{"formula": "ordered Mg0.5Hg0.5O", "sg": "#166", "case": "+2.4% uniaxial strain along [0001], other dimensions held", "xc": "DD-RSH-CAM", "computed bandgap [eV]": 3.85}
{"formula": "BaO6PtSe", "sg": "#149", "xc": "DD-r²SCANH", "computed bandgap [eV]": 4.69}
{"formula": "Ag2Br6Te", "sg": "#148", "xc": "r²SCAN+rVV10", "computed bandgap [eV]": 2.15}
{"formula": "Ag3BiCd2O6", "sg": "#12", "xc": "hybrid DFT (HSE06)", "remark": "doubtful", "computed bandgap [eV]": 0.84}
{"formula": "AlO6Pb2Ta", "sg": "#225", "case": "-2% biaxial strain in the (001) plane", "xc": "MS2", "computed bandgap [eV]": 2.48}
{"formula": "Co3Cs2KSe6", "sg": "#12", "case": "+1.2% biaxial strain in the (100) plane", "xc": "GW (G0W0@PBEsol)", "computed bandgap [eV]": 0.92}
{"formula": "CoP2RhY", "sg": "#119", "case": "on the lattice of CaRhCoP2", "xc": "PBEsol+SOC", "computed bandgap [eV]": 0.00}
{"formula": "CGaHf2", "sg": "#160", "xc": "DFT (PBEsol)", "computed bandgap [eV]": 0.00}
{"formula": "K3NaSe4Zr", "sg": "#215", "xc": "LDA+SOC", "computed bandgap [eV]": 1.58}
{"formula": "Ga2Li2Se3Te", "sg": "#5", "case": "-2% biaxial strain in the (010) plane", "xc": "hybrid DFT (HSE06)", "computed bandgap [eV]": 2.96}
{"formula": "β-O3Te", "case": "+1.6% biaxial strain in the (10-10) plane", "measured": "unstrained O3Te (R-3c): optical gap 3.1 eV (at an unstated temperature, by diffuse reflectance)", "xc": "HSE03", "computed bandgap [eV]": 2.44}
{"formula": "Al2InN3", "sg": "#36", "xc": "HISS", "computed bandgap [eV]": 4.33}